With r2SCAN+U shifted to the HSE06 gap, we obtain for FrVS2O8 (P-3) a refractive index for 589 nm light polarised normal to the c axis of 1.68 and a refractive index along the c axis at 589 nm of 1.66. With r2SCAN shifted to the HSE06 gap, we obtain for K3TlS2O8 (P-3m1) a refractive index for 589 nm light polarised normal to the c axis of 1.63 and a refractive index along the c axis at 589 nm of 1.65. Calculations on Bi2S3O12 (R-3) with r2SCAN shifted to the HSE06 gap + spin-orbit coupling yield a refractive index for 589 nm light polarised normal to the c axis of 1.77 and a refractive index along the c axis at 589 nm of 1.75. Calculations on RuRb2Cl4F2 (C2/m) with r2SCAN+rVV10 shifted to the HSE06 gap yield an index of refraction at 589 nm along a principal axis tilted 10° from a of 1.70, a refractive index nb at 589 nm of 1.87 and a refractive index (589 nm, nearly ⊥ ab plane) of 1.88. With r2SCAN+rVV10 shifted to the HSE06 gap, we obtain for LaI3 (Cmcm) a real part of the refractive index for E ∥ a at 589 nm of 2.45, a refractive index nb at 589 nm of 2.32 and a refractive index along the c axis at 589 nm of 2.44. With r2SCAN+rVV10 shifted to the HSE06 gap, we obtain for CdC10N2H8Br2 (Cmmm) a real part of the refractive index for E ∥ a at 589 nm of 2.08, a refractive index nb at 589 nm of 2.00 and a refractive index along the c axis at 589 nm of 1.67. Calculations on beta-HBO2 with r2SCAN+rVV10 shifted to the HSE06 gap yield a n(589 nm) at 36° from c of 1.47, a refractive index nb at 589 nm of 1.58 and an index of refraction at 589 nm along a principal axis tilted 31° from a of 1.61. Experimentally, HBO2 (P21/c) has a refractive index of 1.434 (at 589 nm, least principal value). Calculations on CaBaSiS4 (P21/m) with r2SCAN+rVV10 shifted to the HSE06 gap yield a refractive index nb at 589 nm of 2.23, a refractive index at 589 nm nearly normal to the bc plane of 2.24 and a n(589 nm) at 6° from c of 2.27.